DFT results

Crystal & Space group & System & Method & Result & experiment \\
\hline
Ga$_2$SeTe$_2$ & Cm, no. 8 & Hg at the Ga position (next to 1 Se and 3 Te), substituted fraction x = 1/12 & DFT-HSE06 & calculated max. energy gap near E$_F$ 0.550 eV; calculated electronic gap between occupied and empty levels 0.000 eV & undoped Ga2SeTe2 (defect zincblende, vacancies without long-range order, F-43m): band gap 1.27 eV (optical transmission and reflectance) \\
mu-Co$_7$Ta$_6$ & - & Zn at the Co position (6-fold site), substituted fraction x = 1/28 & r2SCAN+rVV10 & substitution energy -0.1 eV & - \\
ordered LiCdInTe$_{2.5}$Se$_{0.5}$ & P1, no. 1 & - & DFT-HSE06 & θ$_D$ from elastic constants 169.5 K & - \\
Al$_2$Cu$_4$Y & I4/mmm, no. 139 & (101)-oriented surface, thickness t = 4.0 Å & WC & DOS within ~0.2 eV of E$_F$ 0.598 states/eV per atom & - \\